## Eu2SnBr6 (P-3m1)
r2SCAN+rVV10 results
ΔEQ(¹¹⁹Sn): 0.05 mm/s

## tetragonal barium gold hydride BaAuH2 (I4/mcm, No. 140)
a learned potential, on a structure that the potential relaxed and DFT didn't results
mean atomic volume of the structure optimised with a machine-learned potential and not with DFT: 16.71 Å³ per atom
formation energy from a machine-learning potential on its own relaxed structure without DFT relaxation: -0.396 eV per atom
MLP-predicted formation energy with respect to competing phases for a structure relaxed by the MLP only, without DFT: 96 meV atom⁻¹

## tetragonal Cd2CsAs2H (I4mm, No. 107)
r2SCAN results
ρ: 5.37 g/cc

## orthorhombic rubidium gold oxide RbAuO2 (Cmcm, No. 63)
r2SCANh results
ΔHf: -0.8 eV per atom

## cubic potassium zinc osmium oxide K2ZnOsO6 (Fm-3m, No. 225)
HSE06 results
calculated min. direct gap: 2.17 eV
calculated SOC-corrected band gap: 2.10 eV

## cubic zirconium nickel antimonide Zr3Ni3Sb4 (I-43d, No. 220)
r2SCAN+rVV10 results
mean atomic volume: 19 Å³ per atom
experiment: volume = 18.60 Å³/atom (295 K, diffraction)

## CsVI3 (Pm-3m)
r2SCAN+rVV10 results
ρ: 5.01 g/cc
energy relative to competing phases: 93 meV atom⁻¹
cohesive energy per atom: 3.18 eV per atom

## tetragonal intermetallic Ba3Au2 (P4/mbm, No. 127)
r2SCAN results
logarithmic average phonon frequency ω_log in r2SCAN: 5.0 meV
λ⟨ω²⟩: 13 meV²

## hexagonal titanium tantalum boride TiTaB4 (P6/mmm, No. 191)
r2SCAN results
mean atomic volume: 9 Å³ per atom

## cubic platinum zinc germanide Pt4Zn3Ge5 (P-43m, No. 215)
r2SCAN results
ΔHf: -0.4 eV per atom

## LiMgN (F-43m)
r2SCAN results
ρ: 2.46 g/cc
cohesive energy per atom: 3.47 eV per atom
experiment: LiMgN (antifluorite type): density = 2.41 g/cm³

## LuRu (Pm-3m)
LDA results
net magnetization: 0.0 μB per atom